DFT results

orthorhombic Pb3HfZr2O9 (No. 65) by MACE-MPA-0 (machine-learned potential) => lowest zone-center optical phonon frequency (negative if imaginary) -124.2 cm-1
Ge2SSe, 2D sheet by PW91 => electron band mass 0.28 m_e
hexagonal InScO3 (No. 194) by DFT (PBEsol) => cell volume per atom 12.7 Å3/atom
rutile stannic oxide (No. 136), under biaxial strain of +2% in the (001) plane by rigid-ion Morse (force field) (remark: without LO-TO splitting) => highest optical phonon frequency at Γ 812 cm-1 [lab value: unstrained SnO2 (P42/mnm): highest zone-centre phonon 781 cm⁻¹ (Raman)]
Li6CdCl8 (Fm-3m) by RPBE (remark: without LO-TO splitting) => highest optical phonon frequency at Γ 368 cm-1
rhombohedral La3LuO6 (No. 148) by vdW-DF-cx => computed band gap 3.72 eV
zirconium nickel stannide half-Heusler by DFT (PBE) => Hill-averaged shear modulus GH 73.69 GPa, isotropic Young's modulus in the Voigt–Reuss–Hill (VRH) scheme 185.0 GPa, elastic tensor component C11 237.9 GPa, elastic tensor component C12 70.11 GPa, elastic tensor component C44 67.57 GPa [lab value: shear modulus 85 GPa (half-Heusler, isotropic polycrystal, printed as c44, RUS), Young's modulus 187.7 GPa (half-Heusler, polycrystal, hot-pressed, RUS)]
tetragonal WMoO6 (No. 123) by PET-MAD-S 1.6 (machine-learned potential) => cell volume per atom 13.6 Å3/atom
tetragonal Tb2V6MnAu (No. 99) by DFT (PBE) => cell volume per atom 17.6 Å3/atom
3R-MoSSe (No. 160) by optB88-vdW => cell volume per atom 19.9 Å3/atom
Ge5SiN8 (Pm), +0.75% uniaxial strain along [010] by PET-OMAD-S (machine-learned potential) => energy relative to the unstrained structure 0.759 meV/atom, tension-positive uniaxial stress 2.729 GPa
Ga2PSb (P-4m2), on the lattice of Ga2AsSb by SevenNet-l3i5 (machine-learned potential) => elastic tensor component C44 32.58 GPa, VRH Poisson's ratio 0.215, aggregate compressional wave velocity VP 4.098 km s⁻¹, speed of sound (shear waves, polycrystal) 2.468 km s⁻¹, Debye temperature (elastic) 272.2 K
orthorhombic InAlPSb (No. 25), under biaxial strain of +2% in the (001) plane by hybrid DFT (HSE06) => computed smallest valence-to-conduction band gap at the same k-point 0.752 eV
monoclinic SnGeSi2O8 (No. 6) by DFT (PBEsol) => a 4.361 Å, b-axis length 2.867 Å, length of lattice vector c 8.891 Å, crystal density 5.609 g cm⁻³, average nearest-neighbor distance 1.834 Å, ∠(a, c) of the conventional cell 90.09 °
rhombohedral Li2CoMn3O8 (No. 166), +3% strain applied along the [11-20] axis by DFT (PBE) (remark: doubtful) => average DOS within approximately ±0.4 eV of the Fermi level 0.277 states/eV per atom, DOS spin polarization near EF -91.06 %
Ruddlesden-Popper Sr2SnO4 (I4/mmm), -1% biaxial strain in the (001) plane by DFT (PBEsol) => hole effective mass (harmonic mean over directions) 1.300 m_e, energy relative to the unstrained structure 2.333 meV/atom, mean biaxial stress (tension positive) -2.358 GPa
trigonal Ga5BN4As2 (No. 156) by DFT (r2SCAN) => cell volume per atom 13.5 Å3/atom
zinc-blende scandium mononitride by rev-vdW-DF2 => computed band gap 2.38 eV [lab value: ScN (Fm-3m): band gap 0.9 eV]
hexagonal TaWMo2C4 (No. 187), +1.5% strain applied along the [1-100] axis by DFT (PBEsol) => average DOS within approximately ±0.2 eV of the Fermi level 0.304 states/eV per atom, energy relative to the unstrained structure 0.749 meV/atom, tension-positive uniaxial stress 1.770 GPa
orthorhombic Sm3FeSi2 (No. 62) by DFT (PBE) (remark: 4f levels left out) => computed band gap on the k-point mesh, which may exceed the true gap (0 if below 0.1 eV) 0.00 eV
rock-salt BaTe (Fm-3m), +1.2% uniaxial strain along [001] by GW (G0W0@PBE) => computed smallest valence-to-conduction band gap at the same k-point 3.046 eV
wurtzite aluminium nitride by DFT (PBE) => Hill-averaged shear modulus GH 121.4 GPa, isotropic Young's modulus in the Voigt–Reuss–Hill (VRH) scheme 301.5 GPa, elastic tensor component C11 375.3 GPa, elastic tensor component C12 127.8 GPa, elastic tensor component C13 97.58 GPa [lab value: shear modulus 131 GPa, Young's modulus 345 GPa (bulk value), C11 410 GPa (wurtzite, 300 K), C12 149 GPa, C13 100 GPa (wurtzite, 300 K)]
trigonal SnSi7C8 (No. 156), [0001]–[1-100] shear strain: +3% by DFT (PBE) => average nearest-neighbor distance 1.904 Å, shortest C–neighbor distance in the first coordination shell 1.849 Å, longest C–neighbour distance in the first coordination sphere 2.058 Å
trigonal Al2B2N3As (No. 156) by PBE+D3(BJ) => cell volume per atom 13.2 Å3/atom
SnF2 (P41212), +1% biaxial strain in the (110) plane by DFT (PBE) => cell volume per atom 20.4 Å3/atom [lab value: unstrained SnF2 (P212121): volume 18.11 Å³/atom (diffraction)]
orthorhombic V2NbMoO8 (No. 65), +1.6% strain applied along the [001] axis by DFT (PBEsol) => computed band gap 0.00 eV
orthorhombic Sn3GeO8 (No. 65), -3% strain along the [001] axis, no transverse cell relaxation by rigid-ion Morse (force field) => energy relative to the unstrained structure 15.14 meV/atom, tension-positive uniaxial stress -14.87 GPa
orthorhombic RuNbO4 (No. 65), [001]–[010] shear strain: +1.5% by SevenNet-l3i5 (machine-learned potential) => energy relative to the unstrained structure 0.412 meV/atom, shear stress 0.765 GPa
orthorhombic ZrTiSi2 (No. 26) by LAK => average DOS within approximately ±0.4 eV of the Fermi level 0.320 states/eV per atom
monoclinic Ge13Si3 (No. 8), -0.5% strain applied along the [010] axis by DFT (PBEsol) (remark: doubtful: the gap is so narrow that the bands may be crossed or inverted) => computed smallest valence-to-conduction band gap at the same k-point 0.084 eV
tetragonal InNaO (No. 123) by SevenNet-0 (machine-learned potential) => cell volume per atom 17.4 Å3/atom
hexagonal Hf2N2S (No. 194) by DFT (r2SCAN) => electron band mass 0.44 m_e